DFT results

According to r²SCAN, Cu₃PS₄ (copper(I) tetrathiophosphate) [#7] has an atomic volume of 18 Å³ per atom. Measurements on Cu3PS4 (Pmn21) find a volume of 17.52 Å³/atom (diffraction).

At the r²SCAN level, ZrGeSiO₆ [#3] shows an atomic volume of 18 Å³ per atom.

According to GGA-PBEsol, MgSnS₂ [#123] has an atomic volume of 21 Å³ per atom.

At the PET-MAD-S 1.6 (machine-learned potential) level, K₃Na₂Cl₅ [#71] (+1% uniaxial strain along [010]) shows an atomic volume of 28 Å³ per atom.

At the MACE-MPA-0 (machine-learned potential) level, SrHgPCl [#25] shows an atomic volume of 30 Å³ per atom.

At the LDA level, Ni₇Ru [#229] (remark: doubtful) shows an atomic volume of 11 Å³ per atom.

According to SevenNet-0 (machine-learned potential), SnMoS₄ [#74] has an atomic volume of 23 Å³ per atom.

According to rev-vdW-DF2, SiSeBr₂ [#12] has an atomic volume of 26 Å³ per atom.

According to PBE+D3(BJ), BiSb₃Se₆ [#160] (-3% biaxial strain in the (0001) plane) has an atomic volume of 26 Å³ per atom.

At the PET-OMAD-S (machine-learned potential) level, Mg₅S₃Se₂ [#119] shows an atomic volume of 24 Å³ per atom.

At the Stillinger-Weber (force field) level, wurtzite mercuric telluride shows an atomic volume of 34 Å³ per atom. As measured, HgTe (F-43m) has a volume of 33.50 Å³/atom (diffraction).

At the GFN1-xTB (tight binding) level, InGaN₂ [#156] shows an atomic volume of 15 Å³ per atom.

At the LDA level, ZnSiN₂ (zinc silicon nitride) [#187] shows an atomic volume of 11 Å³ per atom.

At the GGA-PBEsol level, RuCoIrPtSi8 [Pmm2] shows an atomic volume of 14 Å³ per atom.

According to GGA-PBEsol, Pt (platinum) [#225] (+1.6% biaxial strain in the (001) plane) has an atomic volume of 15 Å³ per atom. In experiments on unstrained Pt (Fm-3m), the volume is 15.09 Å³/atom (diffraction).

At the rSCAN level, In₄P₃As [#8] (+0.5% biaxial strain in the (001) plane) shows an atomic volume of 26 Å³ per atom.

According to RPBE, Ba2YNbO6 [Fm-3m] (-0.5% biaxial strain in the (111) plane) has an atomic volume of 16 Å³ per atom. As measured, unstrained Ba2YNbO6 (Fm-3m) has a volume of 14.99 Å³/atom (diffraction).

According to PET-OMat-S+D3(BJ) (machine-learned potential), Cd₂SeTe [#160] (-2.4% biaxial strain in the (0001) plane) has an atomic volume of 31 Å³ per atom.

At the GGA-PBE level, CuCo₇ [#123] (-1% biaxial strain in the (001) plane) shows an atomic volume of 11 Å³ per atom.

According to MACE-MPA-0 (machine-learned potential), WVSe₄ [#65] has an atomic volume of 22 Å³ per atom.

According to LDA, SnGeO₂ [#129] (+1.6% biaxial strain in the (001) plane) has an atomic volume of 15 Å³ per atom.

At the GGA-PBE level, γ-MoC [P-6m2] shows an atomic volume of 10 Å³ per atom.

According to GGA-PBEsol, LaIrSi₃ [#107] has an atomic volume of 18 Å³ per atom. When it is measured, the volume is 18.04 Å³/atom (diffraction).

According to GGA-PBE, In₂GaP₃ [#156] has an atomic volume of 25 Å³ per atom.

At the GGA-PBEsol level, layered perovskite Sr₂MoO₄ [#139] (at 8 GPa) shows an atomic volume of 13 Å³ per atom.

At the PET-OMat-S (machine-learned potential) level, PbSi₂C₂Sn [#156] shows an atomic volume of 17 Å³ per atom.

According to r²SCAN, NbMoPt6 [P-6m2] (+1% uniaxial strain along [0001]) has an atomic volume of 16 Å³ per atom.

At the GGA-PBE level, elpasolite dicesium sodium yttrium hexachloride shows an atomic volume of 32 Å³ per atom. Experiment gives it a volume of 30.97 Å³/atom (diffraction).

According to PBE+D3(BJ), InGaSe₂ [#160] (+2% biaxial strain in the (0001) plane) has an atomic volume of 27 Å³ per atom.

At the WC level, rock salt sodium hydride shows an atomic volume of 14 Å³ per atom. Measurements on it find a volume of 14.53 Å³/atom (diffraction).

According to PET-OMat-S (machine-learned potential), Ta₃Nb₃Si₄ [#38] (+1.6% biaxial strain in the (001) plane) has an atomic volume of 16 Å³ per atom.

According to PET-OMAD-S+D3(BJ) (machine-learned potential), ScCu2InO4 [P-3m1] (-3% biaxial strain in the (0001) plane) has an atomic volume of 12 Å³ per atom.